Calculated properties

## PtSi (Pnma), (100) surface, outer planes as cut: Pt/Pt/Si/Si at depths of 0.0/0.1/1.0/1.9 Å, axes: 5.7 × 3.6 × 6.0 Å
optB88-vdW//rev-vdW-DF2 results
remark: not checked against measurements
work function: 5.47 eV
experiment: PtSi (Pnma): work function = 4.97 eV

## (0001) face of magnesium
r2SCAN+rVV10 results
work function: 3.96 eV

## NiAl(201) slab (Pm3̄m, cubic), unreconstructed, vicinal to Al-terminated (100), second most stable step-edge termination (PBEsol, mid-range chemical potentials), lowest-coordinated atom 6-fold Al, excess of 0.5 Al atoms per period relative to bulk plus terraces
PBEsol results
remark: not checked against measurements
work function: 4.44 eV
experiment: NiAl (CsCl structure (B2), Pm-3m): work function = 4.81 eV ((110) face, photoemission low-energy cutoff)

## MoSi₂(213) slab (I4/mmm, tetragonal), axes: 3.2 × 3.2 × 7.9 Å
rev-vdW-DF2 results
remark: not checked against measurements
work function: 4.42 eV
experiment: MoSi2 (I4/mmm): work function = 4.73 eV